Li5TiN3 (space group C2/m)
functional: DFT (r2SCAN)
atomic volume: 10 Å3/atom

Th2N2SeBr (space group Cmce, No. 64)
functional: DFT (r2SCAN)
atomic volume: 21 Å3/atom

KTi2As2H (space group P4/mmm, No. 123)
functional: r²SCAN+rVV10
atomic volume: 20 Å3/atom

Ga2O3 (space group P-3m1)
functional: r²SCAN+rVV10
atomic volume: 10 Å3/atom
lab value: Ga2O3 (C2/m): volume 10.44 Å³/atom (273 K, diffraction)